Simulation summary

Au at the Pt position (site 1 of 2) in D024 Pt3Ti (P63/mmc) (doped with 8.33% gold) was studied in LDA, where its density of states within about 0.4 eV of the Fermi level equals 0.654 states/eV per atom.

Within HSE, VRh3 (Pm-3m) is found to have a density of states within about 0.4 eV of the Fermi level of 0.437 states/eV per atom.

Within GGA-PBEsol, a neutral Ti vacancy defect (site 3 of 5) in monoclinic HfN4Ti5V2 (Pm) (36-atom cell, μi = μi(pure element)) is found to have a defect formation energy of 4.03 eV.

Within HSE, the (010) α-lithium iridate surface (film thickness 8.4 Å) is found to have a calculated smallest direct gap of 1.242 eV. Experiment gives bulk Li2IrO3 (C2/m) a band gap of 0.34 eV (optical conductivity onset).